Computed values

Q: What does Stillinger-Weber (force field) give for trigonal Cd6Se5Te [P3m1]?
A: The bulk modulus K is 51 GPa.

Task: estimate the PET-OMat-S (machine-learned potential) result for hexagonal nickel indium titanium oxide NiIn2TiO6 [P-6m2].
Answer: bulk modulus K 155 GPa

Task: estimate the PBEsol result for orthorhombic magnesium zinc telluride MgZn5Te6 [Pmm2].
Answer: bulk modulus K 47 GPa

Q: What does PET-OMat-S (machine-learned potential) give for Nb6PtAl [Pm-3]?
A: The bulk modulus K is 161 GPa.

Q: What does PBE give for face-centered cubic iridium?
A: The bulk modulus K is 348 GPa.
In the lab, it shows a bulk modulus of 339 GPa (fcc, high-pressure powder XRD).

Task: estimate the PET-OMat-S (machine-learned potential) result for ScBi2TiO6 [R3].
Answer: bulk modulus K 109 GPa

Q: What does MACE-MPA-0 (machine-learned potential) give for tetragonal IrPtCuAl3 intermetallic [P4mm]?
A: The bulk modulus K is 185 GPa.

Q: What does LDA give for rhombohedral ordered HgS0.5Te0.5 [R3m]?
A: The bulk modulus K is 53 GPa.

Q: What does MACE-MPA-0 (machine-learned potential) give for trigonal ordered In0.5Sc0.5N [P3m1]?
A: The bulk modulus K is 170 GPa.

Task: estimate the PET-OMat-S (machine-learned potential) result for TiSn3S4Te4 [R3m].
Answer: bulk modulus K 31 GPa

Q: What does rigid-ion Morse (force field) give for Ba2CaTi3O9 [Amm2] (remark: doubtful)?
A: The bulk modulus K is 166 GPa.

Task: estimate the PET-OMAD-S (machine-learned potential) result for rhombohedral hafnium titanium molybdenum nitride Hf2TiMoN4 [R3m].
Answer: bulk modulus K 248 GPa